Calculated properties

[DFT (r2SCAN)] Cl6 Mg1 Sn1 [R-3, no. 148] (remark: without LO-TO splitting): ω_max(Γ) = 312 1/cm
[DFT-PBEsol] As1 Cs1 F6 Rb2 [R3, no. 146] (remark: without LO-TO splitting): ω_max(Γ) = 466 1/cm
[SevenNet-0 (machine-learned potential)] HfZr2NbN4 [Pmmm] (remark: without LO-TO splitting): ω_max(Γ) = 470 1/cm
[DFT (r2SCAN)] GaAl6BN8 [P-4m2], +1% biaxial strain in the (001) plane (remark: without LO-TO splitting): ω_max(Γ) = 836 1/cm
[rVV10] S2 Se4 W3 [P3m1, no. 156] (remark: without LO-TO splitting): ω_max(Γ) = 346 1/cm
[DFT-PBEsol] cubic calcium hexafluorozirconate, +0.8% (001) biaxial strain (remark: without LO-TO splitting): ω_max(Γ) = 612 1/cm [experiment: unstrained CaZrF6 (Fm-3m): highest zone-centre phonon 637 cm⁻¹ (powder, 295 K, micro-Raman)]
[SevenNet-0 (machine-learned potential)] In1 K1 Mo2 O8 [P-3m1, no. 164] (remark: without LO-TO splitting): ω_max(Γ) = 922 1/cm
[DFT (r2SCAN)] Cd1 K2 O4 Sn1 [I-4, no. 82] (remark: without LO-TO splitting): ω_max(Γ) = 669 1/cm
[DFT-PBEsol] V2Al [Cmcm], +3% biaxial strain in the (010) plane (remark: without LO-TO splitting): ω_max(Γ) = 381 1/cm
[BLYP] HfNiCuIn [F-43m] (remark: without LO-TO splitting): ω_max(Γ) = 161 1/cm
[r2SCAN+D3(BJ)] strontium gallate [P2_1, no. 4] (remark: without LO-TO splitting): ω_max(Γ) = 798 1/cm
[rVV10] β-titanium tribromide, under 3 GPa (remark: without LO-TO splitting): ω_max(Γ) = 285 1/cm
[DFT-PBEsol] Ag1 Na2 Nb1 O4 [I-42m, no. 121] (remark: without LO-TO splitting): ω_max(Γ) = 792 1/cm
[hybrid DFT (HSE06)] Bi2 Ca1 Hf1 O6 [R3, no. 146], -3.6% (0001) biaxial strain, out-of-plane dimension fixed (remark: without LO-TO splitting): ω_max(Γ) = 694 1/cm
[MACE-MPA-0 (machine-learned potential)] Cu2 Ga1 Ir1 [P4/mmm, no. 123] (remark: without LO-TO splitting): ω_max(Γ) = 202 1/cm
[DFT (r2SCAN)] ordered Mg0.5Cd0.5Se0.5S0.5 [P1, no. 1] (remark: without LO-TO splitting): ω_max(Γ) = 354 1/cm
[r2SCAN+rVV10] ordered HfS0.5Se1.5 [P-1, no. 2] (remark: without LO-TO splitting): ω_max(Γ) = 301 1/cm
[hybrid DFT (HSE06)] Al2 N5 Sc2 Y1 [R3m, no. 160] (remark: without LO-TO splitting): ω_max(Γ) = 737 1/cm
[DFT-PBEsol] Cl5 Fr2 O1 W1 [I4mm, no. 107], +2% (001) biaxial strain (remark: doubtful: the cell may not be fully relaxed; without LO-TO splitting): ω_max(Γ) = 953 1/cm
[rVV10] S3 Se3 Sn2 Zr1 [P3m1, no. 156], -1% (0001) biaxial strain (remark: without LO-TO splitting): ω_max(Γ) = 309 1/cm
[DFT (r2SCAN)] Cd1 Hg1 Mg2 Te6 Zn2 [P2, no. 3], -2.4% (001) biaxial strain (remark: without LO-TO splitting): ω_max(Γ) = 281 1/cm
[DFT (r2SCAN)] Cd1 Pb1 Se4 Sn2 [C2/m, no. 12] (remark: without LO-TO splitting): ω_max(Γ) = 153 1/cm
[MACE-MPA-0 (machine-learned potential)] Hf1 Sc2 Zn6 [P6/mmm, no. 191] (remark: without LO-TO splitting): ω_max(Γ) = 219 1/cm
[rVV10] boron nitride [P-6m2, no. 187], uniaxial strain ε = -4.5% along [1-100] (remark: without LO-TO splitting): ω_max(Γ) = 1455 1/cm [experiment: unstrained BN (hexagonal, P63/mmc): highest zone-centre phonon 1370 cm⁻¹ (Lorentz oscillator parameters from literature infrared data)]